1. M-fergusonite lutetium niobate: DFT (r2SCAN) formation energy from the elements -3.43 eV atom⁻¹
2. triclinic AgRh2F12 (#2): r2SCAN+rVV10 formation energy from the elements -1.53 eV atom⁻¹
3. tetragonal Cu2AuPS4 (#121): DFT (r2SCAN) formation energy from the elements -0.25 eV atom⁻¹
4. tetragonal Zr3Ni4Sb4 (#121): DFT (r2SCAN) formation energy from the elements -0.73 eV atom⁻¹
5. rhombohedral LaAgTeS (#166): r2SCAN+rVV10 formation energy from the elements -1.48 eV atom⁻¹
6. monoclinic Sc5Cl8 (pentascandium octachloride) (#12): r2SCAN+rVV10 formation energy from the elements -2.13 eV atom⁻¹
7. tetragonal Cu2ZnSnS4 (CZTS) (#112): DFT (r2SCAN) formation energy from the elements -0.57 eV atom⁻¹ [experiment: Cu2ZnSnS4 (I-4): formation enthalpy -467.6 kJ/mol]
8. ilmenite-type NaMgCl3: DFT (r2SCAN) formation energy from the elements -2.13 eV atom⁻¹
9. orthorhombic PbO (lead(II) oxide) (#39): r2SCAN+rVV10 formation energy from the elements -1.24 eV atom⁻¹ [experiment: PbO (litharge, P4/nmm): formation enthalpy -217.3 kJ/mol (298 K)]
10. antiperovskite Ca3SnO: DFT (r2SCAN) formation energy from the elements -1.81 eV atom⁻¹
11. rhombohedral Bi6SeO12 (#148): DFT (r2SCAN) formation energy from the elements -1.12 eV atom⁻¹
12. tetragonal Ca3W2N6 (#139): DFT (r2SCAN) formation energy from the elements -1.10 eV atom⁻¹
13. monoclinic B4C (boron carbide) (#8): DFT (r2SCAN) formation energy from the elements -0.13 eV atom⁻¹ [experiment: B4C (R-3m): formation enthalpy -17.1 kcal/mol (298 K)]
14. orthorhombic MgTiN2 (#62): DFT (r2SCAN) formation energy from the elements -1.53 eV atom⁻¹
15. monoclinic RbAuI3 (#12): r2SCAN+rVV10 formation energy from the elements -0.75 eV atom⁻¹
16. orthorhombic KFeCl3 (#62): r2SCAN+U formation energy from the elements -1.66 eV atom⁻¹
17. TlCu(SeO4)(OH) (P21/m): DFT (r2SCAN) formation energy from the elements -0.86 eV atom⁻¹
18. Cu2CdSiTe2S2 (C2): DFT (r2SCAN) formation energy from the elements -0.40 eV atom⁻¹
19. trigonal LaGeSbO6 (#149): DFT (r2SCAN) formation energy from the elements -2.36 eV atom⁻¹
20. tetragonal Ba3IrO6 (#128): DFT (r2SCAN) formation energy from the elements -2.21 eV atom⁻¹
21. tetragonal Bi3O2Se3 (#139): r2SCAN+rVV10 formation energy from the elements -0.80 eV atom⁻¹
22. CeCdAsO (P4/nmm): DFT (r2SCAN) formation energy from the elements -1.95 eV atom⁻¹
23. Fe2F5·2H2O (C2/c): r2SCAN+U formation energy from the elements -1.91 eV atom⁻¹
24. As2TeSe6 (C2/m): r2SCAN+rVV10 formation energy from the elements 0.00 eV atom⁻¹
25. orthorhombic CdZnTeSe (#24): r2SCAN+rVV10 formation energy from the elements -0.63 eV atom⁻¹
26. orthorhombic PbTm2S4 (#62): DFT (r2SCAN) formation energy from the elements -1.92 eV atom⁻¹
27. trigonal MoCl3 (molybdenum trichloride) (#163): r2SCAN+U+rVV10 formation energy from the elements -1.31 eV atom⁻¹ [experiment: MoCl3 (phase not stated): formation enthalpy -92.5 kcal/mol (298 K)]
28. orthorhombic K2CoSe2 (#72): r2SCAN+rVV10 formation energy from the elements -0.99 eV atom⁻¹
29. TlScS2 (P63/mmc): DFT (r2SCAN) formation energy from the elements -1.59 eV atom⁻¹
30. Na4Mg3H10 (I4/mmm): DFT (r2SCAN) formation energy from the elements -0.28 eV atom⁻¹
31. monoclinic Ba2GeO4 (barium orthogermanate) (#14): DFT (r2SCAN) formation energy from the elements -2.72 eV atom⁻¹
32. B1 zinc oxide: DFT (r2SCAN) formation energy from the elements -1.53 eV atom⁻¹ [experiment: ZnO (zincite, P63mc): formation enthalpy -348.3 kJ/mol (298 K)]